When monoclinic Mo3 Re1 S5 Te3 (Cm, no. 8) is calculated with PBE+D3(BJ), the lattice constant a is 15.85 Å, the lattice parameter b is 3.252 Å, the lattice parameter c is 11.25 Å, the mass density is 7.199 g/cm³, the mean NN distance is 2.471 Å and the angle between the a and c axes of the conventional cell is 125.9 degrees. We ran PBEsol on the point defect Te_Cl (site 2 of 2) in tetragonal As2 Br3 Ca6 Cl3 (P-4m2, no. 115) (sublattice concentration 1/6) and found that its lattice constant a is 5.818 Å, its lattice parameter c is 11.56 Å, its ⟨dNN⟩ (dopant site, 4-fold coordination) is 3.008 Å and its ΔV/V (per-atom volumes) is 1.400 %. We ran PBEsol on the point defect Si_As (next to 2 Cd and 2 Sb) in orthorhombic As4 Cd2 Sb1 Ta1 (Pmm2, no. 25) (sublattice concentration 1/16) and found that its lattice constant a is 4.191 Å, its lattice parameter b is 8.744 Å, its lattice parameter c is 5.999 Å, its ⟨dNN⟩ (dopant site, 4-fold coordination) is 2.583 Å and its ΔV/V (per-atom volumes) is -0.832 %. We ran r2SCAN on monoclinic Bi1 Ge1 Sb1 Te4 (C2/m, no. 12) and found that its lattice constant a is 26.72 Å, its lattice parameter b is 4.304 Å, its lattice parameter c is 7.526 Å, its mass density is 7.048 g/cm³, its mean NN distance is 2.996 Å and its angle between the a and c axes of the conventional cell is 95.79 degrees. When monoclinic S2 Se2 Sn1 Ti1 (C2/m, no. 12) is calculated with PBE+D3(BJ), the lattice constant a is 13.10 Å, the lattice parameter b is 3.580 Å, the lattice parameter c is 6.449 Å, the mass density is 4.853 g/cm³, the mean NN distance is 2.529 Å and the angle between the a and c axes of the conventional cell is 118.4 degrees. We ran PBE+D3(BJ) on the point defect Sn_Nb in hexagonal Nb1 S4 Sb1 (P-6m2, no. 187) (sublattice concentration 1/4) and found that its lattice constant a is 3.478 Å, its lattice parameter c is 11.93 Å, its ⟨dNN⟩ (dopant site, 6-fold coordination) is 2.656 Å and its ΔV/V (per-atom volumes) is 3.329 %. We ran PBEsol on trigonal Mo1 N4 Nb2 Ti1 (P-3m1, no. 164) and found that its lattice constant a is 2.898 Å and its lattice parameter c is 11.20 Å. When the point defect B_C in Zr2CSn MAX phase (sublattice concentration 1/8) is calculated with PBE, the lattice constant a is 3.390 Å, the lattice parameter c is 14.71 Å, the ⟨dNN⟩ (dopant site, 6-fold coordination) is 2.355 Å and the ΔV/V (per-atom volumes) is 0.803 %. We ran PBEsol on the point defect O_N in rhombohedral C1 N1 Ta1 Ti1 (R3m, no. 160) (sublattice concentration 1/7) and found that its lattice constant a is 3.068 Å, its lattice parameter c is 15.11 Å, its ⟨dNN⟩ (dopant site, 6-fold coordination) is 2.271 Å and its ΔV/V (per-atom volumes) is 0.388 %. We ran PBEsol on orthorhombic Mo1 Nb1 (Cmmm, no. 65) ((100) biaxial strain, ε∥ = -1.5%) and found that its lattice constant a is 3.230 Å, its lattice parameter b is 4.478 Å and its lattice parameter c is 4.414 Å. We ran PBEsol on the point defect S_C in trigonal C1 N1 Nb1 Ta1 (P3m1, no. 156) (sublattice concentration 1/9) and found that its lattice constant a is 2.991 Å, its lattice parameter c is 5.755 Å, its ⟨dNN⟩ (dopant site, 6-fold coordination) is 2.348 Å and its ΔV/V (per-atom volumes) is 1.929 %. When Al substituting for Ge in WGe2 (I4/mmm) (1 in 18) is calculated with r2SCAN, the lattice constant a is 3.320 Å, the lattice parameter c is 8.188 Å, the ⟨dNN⟩ (dopant site, 10-fold coordination) is 2.718 Å and the ΔV/V (per-atom volumes) is -0.181 %. When monoclinic S1 Se5 Zn6 (Cm, no. 8) is calculated with PBE, the lattice constant a is 6.965 Å, the lattice parameter b is 12.07 Å, the lattice parameter c is 6.966 Å, the mass density is 4.928 g/cm³, the mean NN distance is 2.432 Å and the angle between the a and c axes of the conventional cell is 109.5 degrees. When tetragonal B2 Cu2 O6 Sr1 (I4/mcm, no. 140) is calculated with PBE (remark: not the ground state), the lattice constant a is 9.113 Å, the lattice parameter c is 6.862 Å, the mass density is 3.874 g/cm³, the mean NN distance is 1.600 Å and the average bond length from Sr to its 8 closest atoms is 2.679 Å. Experimentally, it has a = 9.001, c = 6.655 Å (diffraction). Experimentally, B2 Cu2 O6 Sr1 (tetragonal, I-42m) has a density of 4.1 g/cm³. When trigonal Ta2 Ti1 (P-3m1, no. 164) is calculated with PBEsol, the lattice constant a is 4.603 Å, the lattice parameter c is 2.828 Å, the mass density is 13.11 g/cm³, the mean NN distance is 2.797 Å and the closest atom–atom distance is 2.781 Å. When trigonal ordered ZnS0.5Te0.5 (P3m1, no. 156) is calculated with PBEsol, the lattice constant a is 4.031 Å and the lattice parameter c is 6.635 Å. We ran PBEsol on Ti substituting for Zr in C15 ZrZn2 (Fd-3m) (1 in 8) and found that its lattice constant a is 7.257 Å, its ⟨dNN⟩ (dopant site, 16-fold coordination) is 3.020 Å and its ΔV/V (per-atom volumes) is -1.177 %. We ran rev-vdW-DF2 on the point defect Nb_Pt in 1T-PtSe2 (sublattice concentration 1/9) and found that its lattice constant a is 3.739 Å, its lattice parameter c is 5.244 Å, its ⟨dNN⟩ (dopant site, 6-fold coordination) is 2.615 Å and its ΔV/V (per-atom volumes) is 2.238 %. We ran PBE on Hf substituting for Zr in ZrO2 (P42/nmc) (1 in 8) and found that its lattice constant a is 3.619 Å, its lattice parameter c is 5.274 Å, its ⟨dNN⟩ (dopant site, 4-fold coordination) is 2.062 Å and its ΔV/V (per-atom volumes) is -0.361 %. We ran PBEsol on orthorhombic Ag3Sn and found that its lattice constant a is 4.786 Å, its lattice parameter b is 5.924 Å, its lattice parameter c is 5.124 Å, its mass density is 10.11 g/cm³, its mean NN distance is 2.917 Å and its closest atom–atom distance is 2.909 Å. In experiments on it, a = 4.78, b = 5.968, c = 5.184 Å (diffraction, on the paper's own axes) and the density is 9.93 g/cm³ (Cu3Ti type (oP8)). When hexagonal-diamond Ge (P63/mmc) is calculated with PBEsol, the lattice constant a is 4.007 Å, the lattice parameter c is 6.600 Å, the mass density is 5.258 g/cm³, the mean NN distance is 2.457 Å and the shortest distance between non-H atoms is 2.457 Å. As measured, Ge (P63/mmc) has a = 3.986, c = 6.577 Å (nanostructure, synchrotron X-ray diffraction). As measured, Ge (diamond, Fd-3m) has a density of 5.32 g/cm³ (298 K). When As3P (R-3m) is calculated with PBEsol, the lattice constant a is 7.450 Å, the lattice parameter c is 9.810 Å, the mass density is 5.403 g/cm³, the mean NN distance is 2.412 Å and the closest atom–atom distance is 2.412 Å. We ran r2SCAN on Cu substituting for Mg in MgO (Fm-3m) (1 in 16) and found that its lattice constant a is 4.197 Å, its ⟨dNN⟩ (dopant site, 6-fold coordination) is 2.125 Å and its ΔV/V (per-atom volumes) is 0.169 %. When the point defect Ti_Nb in monoclinic C3 Nb1 Ta2 (C2/m, no. 12) (sublattice concentration 1/5) is calculated with PBE, the lattice constant a is 5.472 Å, the lattice parameter b is 9.490 Å, the lattice parameter c is 3.162 Å, the ⟨dNN⟩ (dopant site, 6-fold coordination) is 2.218 Å and the ΔV/V (per-atom volumes) is -0.589 %.